Calculations on rhombohedral GaAlO3 (space group No. 161) with LDA yield a volume of 8.9 Å³ per atom.

With MACE-MPA-0 (machine-learned potential), we obtain for SrBaHfTiO6 (space group P4/mmm) a volume of 13.6 Å³ per atom.

Calculations on monoclinic SnZn4SeTe4 (space group No. 8) with LDA (remark: doubtful) yield a volume of 24.7 Å³ per atom.

With rev-vdW-DF2, we obtain for monoclinic ordered Sn0.625Ge0.375O (space group No. 8) a volume of 16.9 Å³ per atom.

Calculations on La2MnAlO6 (space group P4/mmm) with PBEsol yield a volume of 11.0 Å³ per atom.

Calculations on monoclinic ordered Sn0.5Si0.5O2 (space group No. 4) (-0.5% biaxial strain in the (010) plane) with SevenNet-l3i5+D3(BJ) (machine-learned potential) yield a volume of 14.2 Å³ per atom.

With PET-OMAD-S (machine-learned potential), we obtain for tetragonal YScPb (space group No. 139) (-2.25% biaxial strain in the (001) plane) a volume of 25.5 Å³ per atom.

With PBEsol, we obtain for rhombohedral AgInPI (space group No. 160) a volume of 23.8 Å³ per atom.

With SevenNet-0 (machine-learned potential), we obtain for monoclinic ordered NiSi0.25Ge0.75 (space group No. 6) (+0.5% uniaxial strain along [100]) a volume of 13.3 Å³ per atom.

With r2SCAN, we obtain for TaNbO5 (space group Pmn21) a volume of 13.9 Å³ per atom.

Experiment gives LaTiO3 (Pm-3m) a volume of 12.05 Å³/atom (diffraction). Calculations on trigonal LaTiO3 (space group No. 156) with SevenNet-l3i5 (machine-learned potential) yield a volume of 13.9 Å³ per atom.

Experimentally, NbNi3 (I4/mmm) has a volume of 12.14 Å³/atom (diffraction). Calculations on γ''-NbNi3 with CHGNet 0.3.0 (machine-learned potential) yield a volume of 12.4 Å³ per atom.

Calculations on tetragonal BaCaHf2O6 (space group No. 123) with PBE (remark: doubtful) yield a volume of 14.3 Å³ per atom.

Calculations on Cd7HgS8 (space group Cm) (+2% biaxial strain in the (010) plane) with PBEsol yield a volume of 25.3 Å³ per atom.

With PBEsol, we obtain for tetragonal Ba2VCrO6 (space group No. 123) a volume of 12.0 Å³ per atom.

Measurements on CuCl (P63mc) find a volume of 21.25 Å³/atom (diffraction). Calculations on wurtzite CuCl with optB88-vdW yield a volume of 20.0 Å³ per atom.

Calculations on monoclinic AuInSn (space group No. 8) with PET-OMat-S (machine-learned potential) yield a volume of 25.6 Å³ per atom.

In the lab, unstrained CoGa (Pm-3m) shows a volume of 11.98 Å³/atom (diffraction). Calculations on B2 CoGa (-1.6% uniaxial strain along [111]) with r2SCAN yield a volume of 11.5 Å³ per atom.

Calculations on trigonal ordered Na0.75Li0.25S (space group No. 164) (-2.4% biaxial strain in the (0001) plane) with LDA yield a volume of 18.4 Å³ per atom.

In experiments on Y2Si2O7 (C2/m), the volume is 12.92 Å³/atom (280 K, diffraction). Calculations on β-Y2Si2O7 with AM05 yield a volume of 13.0 Å³ per atom.

With LDA, we obtain for BaCa2Ti3O9 (space group Cmmm) (at 4.5 GPa) a volume of 11.2 Å³ per atom.

With PBE, we obtain for rhombohedral MgZrSb2 (space group No. 166) a volume of 26.6 Å³ per atom.

In the lab, SrAg5 (P6/mmm) shows a volume of 21.47 Å³/atom (diffraction). With PBEsol, we obtain for hexagonal SrAg5 (space group No. 191) a volume of 20.9 Å³ per atom.

With LDA, we obtain for rhombohedral ordered Mg0.2Zn0.8O (space group No. 160) (-2.25% biaxial strain in the (0001) plane) a volume of 11.3 Å³ per atom.